* GeI$_{2}$La$_{2}$ (P$\bar{3}$m1, no. 164), free-standing 2D crystal, N = 2 layers: r²SCAN+D3(BJ) E$_{vac}$ − E$_{VBM}$ 5.06 eV
* Fe$_{5}$Ni$_{7}$ (Cmmm, no. 65): PET-OMat-S (machine-learned potential) mean atomic volume 11.1 Å³/atom
* Rh4Pd, (001) film, about 14 Å thick ({110} on the underlying cubic axes), with Ir for the outermost Rh: PBEsol vacuum work function 5.26 eV
* Mo$_{3}$Ni$_{2}$O$_{8}$ (P6$_{3}$mc, no. 186), Ga dopant on a Ni site (Ga$_\text{Ni}$) (4-fold site), 1 in every 4 substituted: AM05 (remark: doubtful) calculated maximum gap around the Fermi energy 0.327 eV; vs experiment: undoped Mo3Ni2O8 (polar hexagonal A2Mo3O8 (kamiokite type), P63mc): band gap 1.7 eV (single crystal, optical transmittance)
* MgNiO$_{3}$ (R$\bar{3}$, no. 148), (0001) surface, 13.5-Å-thick slab: LDA E$_{vac}$ − E$_{VBM}$ 6.90 eV
* Ir$_{3}$Pt (P4/mmm, no. 123), (110) surface, 5.8-Å-thick slab: HSE06 mean density of states in a window of roughly ±0.2 eV centred on E$_{F}$ 0.876 states/eV per atom
* AgBiCu$_{2}$Se$_{4}$ (Fmm2, no. 42): rVV10 mean atomic volume 26.0 Å³/atom
* BaSrZn2 (P4/mmm), neutral O interstitial, 32-atom cell: r2SCAN mean density of states in a window of roughly ±0.4 eV centred on E$_{F}$ 0.733 states/eV per atom
* BaITe (Immm, no. 71), (010) surface, 9.7-Å-thick slab: HSE12 electron affinity χ 3.07 eV
* ReTe2 (P-1), sheet, 2 layers: MVS electron affinity χ 3.98 eV
* Mg$_{2}$NiRhSb$_{2}$ (Ibam, no. 72), (010) surface, 12.4-Å-thick slab: r2SCAN mean density of states in a window of roughly ±0.2 eV centred on E$_{F}$ 0.631 states/eV per atom
* PSnSr$_{4}$ (P4/mmm, no. 123), (101) surface, 8.7-Å-thick slab: r2SCAN mean density of states in a window of roughly ±0.2 eV centred on E$_{F}$ 0.477 states/eV per atom
* BiInN$_{2}$Ti$_{4}$ (P$\bar{6}$m2, no. 187): PBEsol (remark: without LO-TO splitting) highest-frequency Γ mode without LO–TO splitting 592 1/cm
* O$_{7}$Rb$_{2}$Se$_{2}$ (C2/c, no. 15), Cl dopant on an O site (Cl$_\text{O}$) (site 1 of 4), 1 in every 28 substituted: PBEsol total spin moment m$_{s}$ of the cell 1 μB, largest local magnetic moment (spin contribution) 0.221 μB
* CrRu5 (Cm): PBEsol lowest zone-center optical phonon frequency (negative if imaginary) 134.9 1/cm
* MoNTa (P4/nmm, no. 129), Sb dopant on a Mo site (Sb$_\text{Mo}$), 25% Sb substitution: r²SCAN+rVV10 mean density of states in a window of roughly ±0.4 eV centred on E$_{F}$ 0.368 states/eV per atom